DFT results

LDA run on CdAsP (space group C2) finished: density of states within about 0.2 eV of the Fermi level = 0.311 states/eV per atom
RPA@r²SCAN run on PtHg5 (space group P-62m) (remark: doubtful: it includes the strain energy of another functional's geometry) finished: formation energy = 0.12 eV/atom
PET-OMAD-S (machine-learned potential) run on CdO (cadmium(II) oxide) (space group Pm-3m) finished: volume = 12.0 Å³/atom; vs measured: CdO (Fm-3m): volume 12.94 Å³/atom (diffraction)
BLYP run on Ba4PbO5 (space group I4/m) (remark: doubtful: it includes the strain energy of another functional's geometry) finished: formation energy = -2.39 eV/atom
HSE06 run on Mg3Nb6O11 (space group P-3m1), -0.75% biaxial strain in the (0001) plane finished: calculated band gap = 1.21 eV
RPA@r²SCAN run on Sc₂Ti₂CrAl₃ (space group I-4m2) finished: formation energy = -0.28 eV/atom
r2SCAN run on Ga₄NAs₂P (space group R3m) finished: lattice constant a = 3.788 Å, lattice constant c = 37.11 Å, density = 5.118 g/cm³, mean distance to the nearest neighbour = 2.244 Å, shortest distance from As to its first shell of neighbours = 2.372 Å, longest distance from As to its first shell of neighbours = 2.444 Å
rVV10 run on CO₂ (carbon dioxide) (space group P4₂/mnm), external pressure of 6 GPa finished: volume = 10.8 Å³/atom; vs measured: CO2 (Pa-3) at ambient pressure: volume 14.82 Å³/atom (150 K, diffraction)
PBEsol run on K₅CuAs₂ (space group R-3m) finished: volume = 30.3 Å³/atom; vs measured: K5CuAs2 (P63/mmc): volume 29.38 Å³/atom (diffraction)
PBEsol+SOC run on V6NiBi2 (space group P-62m), on the lattice of Ti6NiBi2 finished: density of states within about 0.2 eV of the Fermi level = 1.389 states/eV per atom, largest spin moment on one atom = 0.080 μB, largest orbital moment on one atom, in size = 0.004 μB
SevenNet-l3i5 (machine-learned potential) run on KBiF6 (space group R-3) finished: volume = 17.4 Å³/atom; vs measured: KBiF6 (P-4c2): volume 17.33 Å³/atom (diffraction)
PET-MAD-S 1.6 (machine-learned potential) run on ordered In₀.₄Al₀.₆P (space group R3m), ε_biax = +2% in the (0001) plane, all other strains zero finished: energy relative to the unstrained cell = 10.01 meV/atom, mean in-plane stress, positive in tension = 3.381 GPa
HSE06+D3(BJ) run on C8H6Se2 (space group P21/c), at 1.5 GPa finished: calculated band gap = 3.01 eV
r2SCAN run on BeTe (beryllium telluride) (space group F-43m), biaxial ε_∥ = +1.6%, (111) plane finished: hole mass (harmonic mean over directions) = 0.298 m_e, energy relative to the unstrained cell = 5.021 meV/atom, mean in-plane stress, positive in tension = 2.157 GPa
r2SCAN run on LuAgCuAl (space group F-43m) finished: elastic constant C44 = 28.40 GPa, Poisson's ratio (Hill average) = 0.388, longitudinal speed of sound in a polycrystal = 3.942 km/s, transverse speed of sound in a polycrystal = 1.686 km/s, elastic Debye temperature = 219.1 K
r²SCAN+rVV10 run on C₂₄H₁₅F₆O₈SbS₈ (space group P-1) finished: volume = 11.4 Å³/atom